First-principles data

* Mn2Bi2O3Se2 (I4/mmm), +2% uniaxial strain along [100]: PET-OMat-S (machine-learned potential) (remark: not the ground state) average volume per atom 18.0 Å3/atom
* Ti2PBr (P-6m2), -1% biaxial strain in the (0001) plane: AM05 density of states within about 0.2 eV of the Fermi energy 0.545 states/eV per atom, mean magnitude of the group velocity on the Fermi surface 2.414 10⁵ m/s
* GeIn3SbSe7 (P3m1): rVV10 crystal density 5.709 g/cm³, average nearest-neighbor distance 2.792 Å, unit cell dimension a 4.077 Å, c lattice constant 22.06 Å, mean In-site bond distance (CN = 6) 2.862 Å
* ordered NaCuSe0.5Te0.5 (P4mm): r2SCAN hole eff. mass (directional harmonic avg.) 0.335 m_0
* NiAs-type BiNi: MACE-MPA-0 (machine-learned potential) average volume per atom 19.9 Å3/atom
* α-SnS, +1% uniaxial strain along [001]: rev-vdW-DF2 unit cell dimension a 11.32 Å, b lattice parameter 4.011 Å, c lattice constant 4.359 Å, crystal density 5.060 g/cm³, average nearest-neighbor distance 2.652 Å, minimum first-shell distance around S 2.652 Å [experimental value: SnS (Pnma): a = 11.4, b = 4.091, c = 4.21 Å (diffraction, on the paper's own axes); unstrained SnS (herzenbergite, Pnma): density 5.197 g/cm³ (calculated from cell, X-ray)]
* MgZnSe2 (P3m1), +0.75% uniaxial strain along [0001]: PBEsol (remark: without LO-TO splitting) maximum zone-center phonon frequency (no LO-TO splitting) 290 cm-1
* PbTlI3 (Pm-3m), at 2 GPa: HSE06 calculated direct band gap 1.627 eV [experimental value: PbTlI3 (Cmcm) at ambient pressure: band gap 2.17 eV (single crystal, UV-vis-IR absorption spectroscopy)]
* MnGeSb2TeSe4 (Cm): PBEsol calculated E_gap 0.00 eV
* BaPbTi2O6 (Fm-3m): MACE-MPA-0+D3(BJ) (machine-learned potential) Voigt–Reuss–Hill shear modulus 100.6 GPa, VRH-averaged elastic modulus E 253.9 GPa, stiffness matrix element C11 293.4 GPa, stiffness matrix element C12 120.0 GPa, stiffness matrix element C44 111.1 GPa, νH 0.262
* CoCdO3 (P4/mmm): revTPSS density of states within about 0.2 eV of the Fermi energy 0.484 states/eV per atom, degree of spin polarisation around EF -67.10 %, maximum spin magnetic moment on a single atom 1.718 μ_B
* 4H-GeC, started as P63mc (form 2): GFN1-xTB (tight binding) longitudinal sound velocity vl (polycrystalline) 7.340 km s⁻¹, transverse sound velocity vt of the polycrystalline aggregate 4.385 km s⁻¹, ΘD (elastic) 623.7 K
* Sb2SeTe2, sheet: PBEsol in-plane ⟨Y2D⟩ 59.30 N/m
* Ti3AlC2 (P63/mmc): PBE density of states within about 0.4 eV of the Fermi energy 0.327 states/eV per atom
* InBiO2S (I4mm): HSE06 calculated direct band gap 1.990 eV
* TiFe5Co6 (P2/m): LDA maximum spin magnetic moment on a single atom 2.580 μ_B